Computed values

crystal, system, theory, volume [Å³ per atom], lab value
B1 sodium bromide, under uniaxial strain of -2% in the [110] direction, LDA, 24, unstrained NaBr (Fm-3m): volume = 26.64 Å³/atom (diffraction)